Crystal  Space group  Case  experiment  Functional  Remark  Result
Pb<sub>5</sub>CdSeTe<sub>5</sub>  P3m1  -  -  DFT-HSE06  -  electron effective mass 0.15 m_e
Fe<sub>2</sub>Ru<sub>9</sub>Au  P4/mmm  -  -  PET-OMat-S (machine-learned potential)  without LO-TO splitting  highest zone-center phonon 241 cm-1
fct iron platinum  -  -  formation enthalpy = -45.9 kJ/mol (give or take 0.02)  SCAN  -  formation energy -0.47 eV/atom
ScInAlN<sub>3</sub>  P3m1  +2.4% uniaxial deformation along [0001]  -  DFT-r2SCAN  -  lattice constant a 3.370 Å; lattice constant c 16.58 Å; density 4.659 g/cm³; mean distance to the nearest neighbour 2.020 Å; shortest distance from In to its first shell of neighbours 2.115 Å; longest distance from In to its first shell of neighbours 2.229 Å
HfMoN<sub>2</sub>  P-6m2  at p = 12 GPa  -  DFT-r2SCAN  -  density of states within about 0.2 eV of the Fermi level 0.338 states/eV per atom
Rh2CoGe  I4/mmm  on the lattice of Rh2CoSn  -  PBEsol+DMFT  -  largest lasting moment of a d shell in the paramagnet 1.847 μB; largest instantaneous moment of a d shell 2.000 μB
YTlB2O6  R-3  -  -  mBEEF  -  formation energy -2.58 eV/atom
Pd<sub>2</sub>Rh<sub>2</sub>Cu  Cmcm  keeping the Ni<sub>2</sub>Pd<sub>2</sub>Cu lattice  -  DFT-HSE06  -  density of states within about 0.2 eV of the Fermi level 0.930 states/eV per atom
ordered AgBS<sub>1.5</sub>Se<sub>0.5</sub>  P1  ordering with P1 symmetry, 42% of pairs unlike  -  PET-OMat-S+D3(BJ) (machine-learned potential)  -  shear modulus (Hill average) 25.99 GPa; Young's modulus (Hill average) 70.99 GPa; highest zone-centre vibration of the computed cell 690.5 cm⁻¹; energy relative to the C2 order with 46% unlike pairs 4.140 meV/atom; Poisson's ratio (Hill average) 0.366; longitudinal speed of sound in a polycrystal 4.841 km/s
titanium orthosilicate  Pmmm  -3% biaxial strain parallel to (001)  -  DFT-PBEsol  -  volume 8.7 Å³/atom
Nb<sub>2</sub>Sn  I4/mmm  -  -  MS0  -  formation energy -0.25 eV/atom
ordered Ta<sub>0.1</sub>Nb<sub>0.9</sub>  P4/mmm  +1% biaxial strain parallel to (001)  -  DFT-PBEsol  doubtful: the k-mesh, or the interpolation on it, may be too coarse  density of states within about 0.2 eV of the Fermi level 1.561 states/eV per atom
BaLaAlO<sub>4</sub>  I4mm  -  -  DFT-PBEsol  -  shear modulus (Hill average) 71.58 GPa; Young's modulus (Hill average) 184.8 GPa; elastic constant C11 235.8 GPa; elastic constant C12 101.8 GPa; elastic constant C13 104.2 GPa
CH<sub>7</sub>P<sub>7</sub>O<sub>4</sub>  Pc  +2% biaxial strain parallel to (100)  -  HSE06+D3  -  longest distance from P to its first shell of neighbours 2.266 Å; strain normal to the (100) plane -0.647 %
HfNiSi<sub>3</sub>  Cmmm  -  -  PBEsol+SOC  -  theoretical band gap 0.00 eV
Ga4AlN2Sb3  R3m  -  -  DFT-PBEsol  -  volume 20.8 Å³/atom
ordered Mg<sub>0.5</sub>Cd<sub>0.5</sub>Se  Amm2  -  -  r²SCAN-L  -  electron effective mass 0.19 m_e
Ni<sub>2</sub>CuIn<sub>4</sub>  R-3m  -  -  DFT-HSE06  -  density of states within about 0.2 eV of the Fermi level 0.385 states/eV per atom
Sn<sub>2</sub>VMo<sub>2</sub>Se<sub>10</sub>  P-3m1  -  -  r²SCAN+rVV10  -  density of states within about 0.4 eV of the Fermi level 0.477 states/eV per atom; spin polarisation near the Fermi level 25.96 %; largest spin moment on one atom 1.576 μB
Hf<sub>4</sub>C<sub>3</sub>O  R-3m  -  -  DFT-PBEsol  -  lowest optical phonon at the zone centre (negative if imaginary) 75.46 cm⁻¹
C<sub>6</sub>H<sub>15</sub>Cl<sub>3</sub>CuN<sub>2</sub>O  Pna2<sub>1</sub>  at p = 0.5 GPa  -  r²SCAN+D3(BJ)  -  largest spin moment on one atom 0.633 μB
MgKCl<sub>3</sub>  R-3  -  -  PET-OMAD-S (machine-learned potential)  -  volume 26.3 Å³/atom
PtAlIn  P4/nmm  -  -  LAK  doubtful: it includes the strain energy of another functional's geometry  formation energy -0.76 eV/atom
Zr3Ga2  P4/mbm  -  -  PET-OMAD-S (machine-learned potential)  -  formation energy -0.59 eV/atom
wurtzite InN  P63mc  +2.25% biaxial strain in the (0001) plane  -  GFN1-xTB (tight binding)  -  energy relative to the unstrained cell 7.083 meV/atom; mean in-plane stress, positive in tension 2.829 GPa
C<sub>4</sub>H<sub>6</sub>N<sub>2</sub>S<sub>2</sub>Si  Pmmn  -  -  r²SCAN+D3(BJ)  -  formation energy -0.19 eV/atom
C<sub>14</sub>H<sub>14</sub>N<sub>4</sub>O<sub>4</sub>  P-1  (100) in-plane biaxial strain of +4.5%, no out-of-plane cell relaxation  -  GAM  doubtful  electron effective mass 6.74 m_e
PbHgSi2P4  I-4  -  -  DFT-PBEsol  -  formation energy 0.01 eV/atom
NiIn<sub>4</sub>Ag  P4/mmm  +1% biaxial strain parallel to (001)  -  DFT-PBEsol  -  volume 20.3 Å³/atom
Cs<sub>2</sub>SiCl<sub>5</sub>Br  I4mm  -  -  PET-MAD-S 1.6 (machine-learned potential)  without LO-TO splitting  highest zone-center phonon 407 cm-1
tetragonal Y4AlBi5  I4/m, tetragonal  lattice fixed to that of Y4AlSb5  -  DFT-r2SCAN  -  mean distance to the nearest neighbour 2.992 Å; mean distance from the Bi site to its 6 nearest neighbours 3.075 Å
Ni<sub>4</sub>Au<sub>2</sub>CuAgPb<sub>8</sub>  C2/m  -  -  DFT-r2SCAN  -  lattice constant a 10.64 Å; lattice constant b 8.610 Å; lattice constant c 9.115 Å; density 12.01 g/cm³; mean distance to the nearest neighbour 2.665 Å; β of the conventional cell 125.6 °